{"compound": "MgTa2O6", "space_group": "#136", "method": "HSE06", "computed Eg^dir [eV]": 4.50, "ρ_calc [g/cc]": 7.82, "energy relative to the most stable decomposition products [meV atom⁻¹]": -37, "measured": "optical gap 4.28 eV (at an unstated temperature, from the absorption edge in transmission, on a single crystal)"}
{"compound": "LiTa3O8", "space_group": "#14", "method": "HSE06", "computed Eg^dir [eV]": 5.33, "ρ_calc [g/cc]": 8.18, "energy relative to the most stable decomposition products [meV atom⁻¹]": -6}
{"compound": "Al2MoO6", "space_group": "#136", "method": "HSE06", "computed Eg^dir [eV]": 2.34, "ρ_calc [g/cc]": 4.77, "energy relative to the most stable decomposition products [meV atom⁻¹]": 107}
{"compound": "Gd3AlO6", "space_group": "#36", "method": "HSE06", "computed Eg^dir [eV]": 5.93}
{"compound": "Ba2GeSe4", "space_group": "#40", "method": "HSE06", "computed Eg^dir [eV]": 2.91, "computed band gap in the presence of spin-orbit coupling [eV]": 2.60}
{"compound": "β-Cu2V2O7", "space_group": "#15", "method": "r²SCAN+U+rVV10", "computed Eg^dir [eV]": 2.23}
{"compound": "Rb3Bi2I6Cl3", "space_group": "#164", "method": "HSE06", "computed Eg^dir [eV]": 2.67, "computed band gap in the presence of spin-orbit coupling [eV]": 1.89}
{"compound": "Ta2As4O15", "space_group": "P21", "method": "HSE06", "computed Eg^dir [eV]": 5.32}
{"compound": "Ba2CdAs2", "space_group": "Ibam", "method": "HSE06", "computed Eg^dir [eV]": 1.44, "computed band gap in the presence of spin-orbit coupling [eV]": 1.18}
{"compound": "Al2SnO5", "space_group": "Cmcm", "method": "HSE06", "computed Eg^dir [eV]": 5.22, "computed band gap in the presence of spin-orbit coupling [eV]": 5.10}
{"compound": "KTaO3", "space_group": "#221", "method": "HSE06", "computed Eg^dir [eV]": 4.25, "measured": "smallest direct gap 4.15 eV (295 K, spectroscopic ellipsometry)"}
{"compound": "RbLuSe2", "space_group": "R-3m", "method": "HSE06", "computed Eg^dir [eV]": 3.54, "computed band gap in the presence of spin-orbit coupling [eV]": 2.65}